Calculated properties

According to RPA@r2SCAN, LiHfNO (space group P-6m2) has a heat of formation of -2.24 eV atom⁻¹. At the PET-OMAD-S (machine-learned potential) level, In<sub>2</sub>Al<sub>2</sub>N<sub>3</sub>P (space group Pmm2) shows a heat of formation of -0.46 eV atom⁻¹. According to vdW-DF3-opt2, the scandium copper selenide ScCuSe<sub>2</sub> (space group P-3m1) has a heat of formation of -1.08 eV atom⁻¹. At the PET-OMAD-S+D3(BJ) (machine-learned potential) level, Na2AgAs (space group Cmcm) shows a heat of formation of -0.35 eV atom⁻¹. According to DFT (r2SCAN), the cesium iron fluoride Cs<sub>2</sub>FeF<sub>5</sub> (space group P4/mmm) has a heat of formation of -2.90 eV atom⁻¹. According to DFT-LDA, the barium hafnium vanadium oxide BaHfV<sub>2</sub>O<sub>8</sub> (space group P-3m1) has a heat of formation of -3.24 eV atom⁻¹. At the AM05 level, the barium calcium niobium boride BaCaNb<sub>2</sub>B<sub>8</sub> (space group Immm) shows a heat of formation of -0.41 eV atom⁻¹. According to hybrid DFT (HSE06), intermetallic ScNbIn (space group I4mm) has a heat of formation of -0.09 eV atom⁻¹. At the AM05 level, NbNiIrPt (space group Pmmm) shows a heat of formation of -0.48 eV atom⁻¹. According to r2SCAN+D3(BJ), Ba<sub>2</sub>CdSbO<sub>6</sub> (space group Fm-3m) has a heat of formation of -2.15 eV atom⁻¹. According to hybrid DFT (HSE06), BaGa<sub>2</sub>B<sub>2</sub>O<sub>7</sub> (space group R32) has a heat of formation of -2.44 eV atom⁻¹. At the r2SCAN+rVV10 level, NbAsO5 (space group P4/n) shows a heat of formation of -2.16 eV atom⁻¹. At the optB88-vdW level, intermetallic RuIn<sub>3</sub> (space group P4<sub>2</sub>/mnm) (remark: doubtful: it includes the strain energy of another functional's geometry) shows a heat of formation of -0.09 eV atom⁻¹. At the DFT (r2SCAN) level, KInP<sub>2</sub>S<sub>6</sub> (space group Imm2) shows a heat of formation of -0.59 eV atom⁻¹. According to hybrid DFT (HSE06), HfZrPtSe6 (space group P3m1) (remark: doubtful: it includes the strain energy of another functional's geometry) has a heat of formation of -1.19 eV atom⁻¹. At the DFT (r2SCAN) level, SrCaIr2Fe2Ge4 (space group C222) shows a heat of formation of -0.47 eV atom⁻¹. According to DFT (PBEsol), cubic Laves phase ZrCo<sub>2</sub> has a heat of formation of -0.37 eV atom⁻¹. Experimentally, it has a formation enthalpy of -107 kJ/mol (298 K, direct synthesis calorimetry). According to DFT (r2SCAN), CdMgSTe (space group Pmm2) has a heat of formation of -0.98 eV atom⁻¹. At the DFT (PBEsol) level, Ba<sub>3</sub>Pd<sub>3</sub>Zn<sub>3</sub>CdSi<sub>2</sub> (space group Cm) shows a heat of formation of -0.45 eV atom⁻¹. According to DFT (r2SCAN), La<sub>2</sub>Pt<sub>2</sub>O<sub>3</sub>N (space group Fmmm) has a heat of formation of -1.67 eV atom⁻¹. According to DFT (r2SCAN), Sc5GaN6 (space group Pmmm) has a heat of formation of -1.85 eV atom⁻¹. At the r2SCAN+D3(BJ) level, ZrPtS<sub>2</sub>Se<sub>2</sub> (space group P-3m1) shows a heat of formation of -1.16 eV atom⁻¹. At the MS1 level, the francium gold sulfide FrAuS (space group Cmcm) shows a heat of formation of -0.79 eV atom⁻¹. At the DFT (PBEsol) level, MgCdHgZnO<sub>4</sub> (space group Cm) shows a heat of formation of -1.32 eV atom⁻¹.